Simulation summary

Within PBE+U, HfVO4 (Cmmm) is found to have a largest local spin magnetic moment μ_spin of 1.032 Bohr magnetons. CoTi (Pm-3m) was studied in PBE (remark: doubtful), where its largest local spin magnetic moment μ_spin equals 0.000 Bohr magnetons and its electron spin polarization in an energy window around EF equals 26.46 %. Within PBE, CdMnTe2 (R3m) (-0.75% uniaxial strain along [11-20]) (remark: not the ground state) is found to have a largest local spin magnetic moment μ_spin of 4.302 Bohr magnetons, an E_strain of 0.221 meV per atom and a uniaxial stress (tension positive) of -0.268 GPa. nickel (Ni) (Fm-3m) (ferromagnetic) was studied in LDA, where its largest local spin magnetic moment μ_spin equals 0.605 Bohr magnetons. In the lab, Ni (Fm-3m) shows an ordered moment of 0.6 μB (for Ni, reduced to saturation at 0 K). Within HSEsol, europium titanate (EuTiO3) (I4/mcm) (biaxially strained by +2.4% in the (001) plane) is found to have a largest local spin magnetic moment μ_spin of 6.698 Bohr magnetons. Within PBE, NbV4Pd4P4 (I4/m) is found to have a largest local spin magnetic moment μ_spin of 0.000 Bohr magnetons. Within PBE+U, ilmenite TiFeO3 (R-3) (uniaxial [0001] strain of +2%, laterally clamped) is found to have a largest local spin magnetic moment μ_spin of 3.591 Bohr magnetons. Measurements on unstrained TiFeO3 (ilmenite, R-3) find an ordered moment of 4 μB (for Fe). Cr3AuGe6 (C2/m) was studied in PBE, where its largest local spin magnetic moment μ_spin equals 2.740 Bohr magnetons.